Simulation summary

compound, space group, case, functional, remark, result, observed
Rh15MnNi8O32, "P1, triclinic", -, HSE06, -, formation energy -1.10 eV/atom, -
Sn4Be8MoSi3As16, "I-4, tetragonal", -, r2SCAN, the magnetic order is undecided, largest atomic moment 1.31 μB; magnetisation 0.04 T; lead of parallel spins over the best other order -1 meV per magnetic atom, -
TiZr3N4, "Pm-3m, cubic", -, r2SCAN, -, volume 11.5 Å³/atom, -
Sn15Zn16AgAs24N8, "P1, triclinic", -, r2SCAN, the magnetic order is undecided, magnetic moment 0.00 μB/atom, -
InCu63, "Fm-3m, cubic", nonmagnetic calculation, r2SCAN, -, density 9.21 g/cm³; cohesive energy 3.87 eV/atom; states at Fermi level 0.277 per eV per atom, -
Tc2TiPa, "Fm-3m, cubic", (1 1 0) face, r2SCAN, -, surface energy 1.70 J/m2, -
AgIn3P2Te2, P-4m2, -, HSE06, -, calculated least direct gap 0.73 eV; calculated band gap with spin-orbit coupling 0.57 eV, -
defect chalcopyrite In2CdTe4, "I-4, tetragonal", -, HSE06, -, calculated band gap 1.67 eV, "band gap = 1.15 eV (293 K, indirect, unpolarized, optical absorption)"
Tb(SeO3)F, P21/m, (100) surface, "band alignment (HSE06, as a correction to r²SCAN)", about 0.5 eV more on a face of like energy; 4f levels left out, barrier for holes from cubic SiC by HSE06 1.54 eV, -
MoYN2, "C2/m, monoclinic", -, r2SCAN, -, density 7.46 g/cm³; energy above competing phases 174 meV/atom; cohesive energy 5.97 eV/atom; states at Fermi level 0.17 per eV per atom, -
In2Li3, "R-3m, rhombohedral", (01-12) face, r2SCAN, "on (01−12), next to In and Li", barrier to splitting adsorbed H2 in r2SCAN 0.76 eV; barrier to splitting gaseous H2 in r2SCAN 0.681 eV; energy of H2's fragments side by side in r2SCAN -0.26 eV; transition-state energy for splitting H2 in r2SCAN 0.68 eV, -
SnGa8Si7O28, "P1, triclinic", -, r2SCAN, -, volume 11.2 Å³/atom, -
IrSc6O12, "R-3, rhombohedral", -, r2SCAN, -, volume 11.3 Å³/atom, -
Zn3SeS2, "Cc, monoclinic", vacant S site (Vac(S)), the study of a defect in DD-RSH-CAM (with r²SCAN's lattice and size correction), -, "defect's acceptor level by DD-RSH-CAM, above the valence-band top 3.16 eV; defect's deepest level by DD-RSH-CAM, from the nearer band edge 1.82 eV; anion vacancy's donor level below the conduction-band bottom, by DD-RSH-CAM 1.84 eV", -
Ga3RuBa, "Cmcm, orthorhombic", "(1 1 0) face, slab: large", RPBE, -, adsorption energy of H by RPBE -0.218 eV; adsorption energy of CO by RPBE -1.43 eV; adsorption energy of H less that of CO by RPBE 1.21 eV, -
orthorhombic TiCaO3, -, -, an optimally tuned hybrid, -, calculated band gap 4.28 eV, band gap = 3.62 eV
pyrochlore Pt2Tl2O7, -, (1 1 0) face, r2SCAN, -, ionization potential 5.96 eV, -
Hf4N5, C2/m, (101) surface, r2SCAN, -, work function 2.81 eV, -
ReBi16Lu15O48, "P1, triclinic", -, r2SCAN, -, density 9.49 g/cm³; energy above competing phases 77 meV/atom; cohesive energy 5.50 eV/atom, -
alpha-GeTe, -, -, "HSE06 with spin-orbit coupling where it matters, averaged at 300 K, over all directions", -, mean hole mass in HSE06 0.20 mₑ, "hole mass = 0.3 m_e (2e+20 carriers per cm³, density-of-states)"
BaLiP, "P6_3/mmc, hexagonal", -, r2SCAN, -, bulk modulus 42 GPa, -
TiZr2N, "Immm, orthorhombic", -, r2SCAN, -, formation energy -1.04 eV/atom, -
In3AgAs2Se2, "P-4m2, tetragonal", -, r²SCAN+rVV10, -, shear modulus 18 GPa; Young's modulus 50 GPa, -
Cu5S4, I-42m, -, RPBE, on (112), double layer's capacitance in RPBE 12.1 μF/cm²; potential of zero charge in RPBE 0.60 V, -
BiS2, "C2/m, monoclinic", neutral vacant S site (Vac(S)), r²SCAN+rVV10, -, change of the net moment by a vacancy 0.00 μB, -
Ta2TiC3, "Immm, orthorhombic", single zinc impurity atom, r2SCAN, -, heat of solution of Zn 2.44 eV; heat of solution of Zn at saturation 2.44 eV; change of volume by one atom of Zn 1.3 Å³, -
β-Li3Sb, -, -, r²SCAN+rVV10, -, volume 17.4 Å³/atom, volume = 17.64 Å³/atom (diffraction)
GaTb3Te2, "Immm, orthorhombic", -, r²SCAN+rVV10, 4f moments left out, magnetic moment 0.00 μB/atom, -
Ag2HgGeTe2S2, C2, interstitial Mg, "the study of a defect (r²SCAN+rVV10, against HSE06's band edges)", -, "defect's formation energy in mid-gap, under the growth that favours it 1.56 eV; interstitial's formation energy in mid-gap, from its element -1.37 eV", -
RbC4O3N2H4Br, P21/c, -, HSE06, -, calculated band gap 4.43 eV, -
eta-Mn3N2, "I4/mmm, tetragonal", (0 0 1) face, RPBE, -, adsorption energy of H by RPBE 0.47 eV; adsorption energy of OH by RPBE 0.36 eV; adsorption energy of H less that of OH by RPBE 0.10 eV, -
GaSeS, "P2_1/c, monoclinic", -, rev-vdW-DF2, -, volume 23.8 Å³/atom, -